HISS gives triclinic AuPb₂I₇ (No. 2) a calculated smallest direct gap of 1.901 eV.

r2SCAN predicts that a neutral Si vacancy (site 9 of 9) in GeSi9C2 (Pmm2) (48-atom cell) has a mean outward shift of the defect site's first shell of neighbours of -0.350 Å and a largest shift of a host atom of 0.488 Å.

r2SCAN predicts that Ga substituting for Sn (site 3 of 6) in Sn6Ge3Si5 (Cm) (1 in 18) has a lattice constant a of 7.272 Å, a lattice constant b of 4.197 Å, a lattice constant c of 24.38 Å, a mean distance from the doped site to its 4 nearest neighbours of 2.594 Å and a change in volume per atom of -1.264 %.

SCAN+rVV10 predicts that iridium replacing lead in galena (lead(II) sulfide) (6.25% Ir-doped) (remark: doubtful) has a net spin moment of the cell of 1 μB and a largest spin moment on one atom of 0.230 μB.

r2SCAN predicts that sodium replacing lithium in layered RhLiO₂ (1 of 13 replaced) has a substitution energy of 0.53 eV.

r²SCAN+D3(BJ) gives rhombohedral Au₃Rb₂CsSbAs (No. 160) (remark: doubtful) an electron effective mass of 0.34 electron masses.

PBEsol+DMFT predicts that cubic Ni₄ScMg (No. 216) has a largest lasting moment of a d shell in the paramagnet of 0.097 μB and a largest instantaneous moment of a d shell of 0.988 μB.

HISS gives monoclinic Pd₈Fe₂Cr (No. 12) (remark: not the ground state) a density of states within about 0.4 eV of the Fermi level of 0.263 states/eV per atom, a spin polarisation near the Fermi level of -16.75 % and a largest spin moment on one atom of 3.652 μB.

N12 predicts that antimony replacing phosphorus (3-fold site) in monoclinic In₃B₂P₂As₃ (No. 8) (1 of 6 replaced) has a density of states within about 0.4 eV of the Fermi level of 0.044 states/eV per atom.

TM predicts that orthorhombic NiCuIr₂ (No. 25) (remark: doubtful: it includes the strain energy of another functional's geometry) has an energy of mixing from IrNi and IrCu in the Pmmn structure of 9.995 meV/atom.

optPBE-vdW predicts that a neutral molybdenum-on-nickel antisite (next to 12 Ni) in cubic Ni₇Mo (No. 225) (Ni-rich case, periodic cell with 32 atoms) (remark: doubtful: it includes the strain energy of another functional's geometry) has a formation energy of -0.67 eV.

SCAN+rVV10 gives lutetium replacing magnesium in geikielite (magnesium titanate) (No. 148) (1 of 8 replaced) (remark: doubtful: it includes the strain energy of another functional's geometry) a substitution energy of -0.61 eV.

SevenNet-0 (machine-learned potential) gives Y5Ir4Ni (P4/mmm) a shear modulus (Hill average) of 27.41 GPa, a Young's modulus (Hill average) of 76.10 GPa, an elastic constant C11 of 146.0 GPa, an elastic constant C12 of 99.50 GPa, an elastic constant C13 of 97.41 GPa and an elastic constant C33 of 140.1 GPa.

HISS predicts that trigonal PdCo₅(101̄0) (No. 164) (film 4.4 angstroms in thickness) (remark: doubtful: the cells may be in different spin or electronic states, so their differences needn't come from the stated change) has a magnetic moment of 1.76 μB per atom.

PET-OMat-S (machine-learned potential) gives a neutral tantalum vacancy (4-fold site) in tetragonal GaTa₅Si₂ (No. 140) (32-atom supercell, referenced to the pure elements) a formation energy of 3.05 eV.

PBEsol gives cubic AlFe₂Mo (No. 225) (remark: not the ground state) a density of states within about 0.4 eV of the Fermi level of 0.900 states/eV per atom, a spin polarisation near the Fermi level of 49.73 % and a largest spin moment on one atom of 0.445 μB.

r2SCAN predicts that a neutral Li vacancy in LiH2AsOF6 (Imma) (44-atom cell) (remark: doubtful: differences from other cells or methods may come from unequal k-meshes, smearings or other settings) has a largest spin moment on one atom of 0.195 μB.

BEEF-vdW gives tetragonal Zn₈Pd(110) (No. 139) (film 11.5 angstroms in thickness) a work function of 4.51 eV.

OFR2 predicts that a neutral titanium vacancy (site 1 of 2) in orthorhombic Al₂InNiIr₂Ti₃ (No. 38) (27-atom supercell, referenced to the pure elements) (remark: doubtful: it includes the strain energy of another functional's geometry) has a formation energy of 3.28 eV.

GFN1-xTB (tight binding) gives a neutral molybdenum vacancy in orthorhombic Mo₂TiWSe₈ (No. 44) (24 atoms per supercell) a density of states within about 0.4 eV of the Fermi level of 0.619 states/eV per atom.

PET-OMAD-S (machine-learned potential) predicts that monoclinic AuSbTe (No. 15) (remark: doubtful: it relaxed to a cell whose proportions differ from the given one's by over 8%; without LO-TO splitting) has a highest zone-center phonon of 159 cm⁻¹. Measurements on it find a highest zone-centre phonon of 159 cm⁻¹ (micro-Raman).

HSE06 gives a (001) film of CaRhSn2 (about 15 Å thick, with Pb for the outermost Sn) a density of states within about 0.2 eV of the Fermi level of 0.395 states/eV per atom.

HSE06 predicts that trigonal CoFe₂(101̄0) (No. 164) (film 3.4 angstroms in thickness) (remark: doubtful: it includes the strain energy of another functional's geometry) has a surface energy of 2.59 J/m².

r²SCAN+D3(BJ)-ATM gives tantalum replacing zirconium in rhombohedral ZrLa₂SrO₆ (No. 146) (1 of 4 replaced) a substitution energy of 2.90 eV.